AgCu3V4O12 (Im-3): theory against experiment

Volume
- calculated, PET-MAD-S 1.6 (machine-learned potential): 9.464 Å³/atom
- calculated, DFT-PBE: 9.76 Å³/atom
- calculated, DFT-r2SCAN: 9.53 Å³/atom
- calculated, r2SCAN+U: 9.61 Å³/atom
- calculated, DFT-PBEsol: 9.417 Å³/atom
- measured: 9.64 Å³/atom (300 K, diffraction)

Lattice constant a
- calculated, DFT-r2SCAN: 7.237 Å
- measured: 7.279 Å (300 K, powder diffraction)
- measured: 7.279 Å (300 K, diffraction)